Simulation summary

formula; space group; case; measured; method; result
ε-TiH2; I4/mmm; -; a = 3.163, c = 4.391 Å, density 3.9 g/cm³ (tetragonal); r²SCAN; "length of lattice vector a 3.201 Å; lattice parameter c 4.171 Å; crystallographic density Dx 3.877 g cm⁻³; mean nearest-neighbour distance 1.910 Å"
wurtzite zinc monoxide; P63mc; at 6 GPa; "ZnO (P63mc) at ambient pressure: C44 42.47 GPa; ZnO (ZnO structure, P63mc) at ambient pressure: transverse speed of sound 2.8 km/s (polycrystal); ZnO (hexagonal, point group 6mm, P63mc) at ambient pressure: longitudinal speed of sound 6400 m/s, or 6.4 km/s (single crystal, extensional mode); ZnO (wurtzite, P63mc) at ambient pressure: C13 105 GPa, Poisson's ratio 0.35 (Voigt average from measured single-crystal stiffnesses); ZnO (zincite, P63mc) at ambient pressure: C33 210.9 GPa (single crystal, 298 K)"; PBEsol; "elastic stiffness constant C13 142.2 GPa; elastic stiffness constant C33 235.2 GPa; elastic stiffness constant C44 30.86 GPa; Hill-averaged Poisson ratio 0.407; polycrystalline longitudinal elastic wave velocity vl 6.066 km/s; transverse acoustic velocity vT in polycrystalline form 2.399 km/s"
Al2PSb; P-4m2; uniaxially strained by +1.5% along [001]; -; WC; direction-averaged hole mass mh (harmonic mean) 0.232 m0
NiAs-type ScTe; P63/mmc; -; -; PBEsol; volume per atom 24.6 Å3/atom